{"compound": "Ca4Sn2N", "space_group": "I41/amd", "method": "PBEsol", "lowest optical phonon at the zone centre (negative if imaginary) [cm⁻¹]": 36.22}
{"compound": "In3AlP4", "space_group": "I-42m", "measured": "In3AlP4 (alloy, P63mc): band gap = 2.05 eV (nanostructure, 300 K, cathodoluminescence)", "method": "PBEsol", "calculated widest gap near the Fermi level [eV]": 1.159, "calculated gap between filled and empty levels [eV]": 1.159}
{"compound": "wolframite-type ScTaO4", "space_group": "P2/c", "method": "HSE06", "calculated widest gap near the Fermi level [eV]": 5.833, "calculated gap between filled and empty levels [eV]": 5.833}
{"compound": "MgIn2S2Te2", "space_group": "No. 5", "method": "r2SCAN+D4", "remark": "doubtful: it includes the strain energy of another functional's geometry", "formation energy [eV/atom]": -0.82}
{"compound": "SbTeCl", "space_group": "No. 156", "system": "neutral native Te interstitial (Te_{i}), 27-atom cell, μ_i = μ_i(pure element)", "method": "vdW-DF-C09", "remark": "doubtful: it includes the strain energy of another functional's geometry", "formation energy [eV]": 2.06}
{"compound": "ScInCrF6", "space_group": "No. 5", "system": "(100) facet, 11.6 Å thick", "method": "PBEsol", "ionization energy [eV]": 4.88}
{"compound": "ZrNb2Pt", "space_group": "Ama2", "method": "PET-OMAD-S (machine-learned potential)", "shear modulus (Hill average) [GPa]": 71.77, "Young's modulus (Hill average) [GPa]": 189.1, "highest zone-centre vibration of the computed cell [cm⁻¹]": 260.3, "energy of mixing from Nb3Pt and Zr3Pt in the Pm-3n structure [meV/atom]": 8.096, "Poisson's ratio (Hill average)": 0.318, "longitudinal speed of sound in a polycrystal [km/s]": 4.920}
{"compound": "Ti2TaNbC3", "space_group": "No. 160", "system": "(11-20) facet, 7.7 Å thick", "method": "BLYP", "work function [eV]": 2.91}
{"compound": "NbVSb4", "space_group": "No. 8", "system": "(010) facet, 5.4 Å thick", "method": "vdW-DF2", "calculated band gap [eV]": 0.00}
{"compound": "Cu3SbSe4", "space_group": "P-43m", "system": "P substituting for Se, 1 in 16", "method": "r²SCAN", "lattice constant a [Å]": 5.635, "mean distance from the doped site to its 4 nearest neighbours [Å]": 2.292, "change in volume per atom [%]": -1.225}
{"compound": "Ti5V3C2N2", "space_group": "No. 8", "system": "(010) facet, 6.8 Å thick", "method": "SOGGA", "density of states within about 0.2 eV of the Fermi level [states/eV per atom]": 0.809, "spin polarisation near the Fermi level [%]": 6.14}
{"compound": "Y3Sb2Te", "system": "film with its surfaces parallel to the (10-10) planes, ~11 Å slab cut parallel to {211} of the cubic parent structure, with Sc occupying the outermost Y sites", "method": "vdW-DF-cx", "density of states within about 0.2 eV of the Fermi level [states/eV per atom]": 0.699}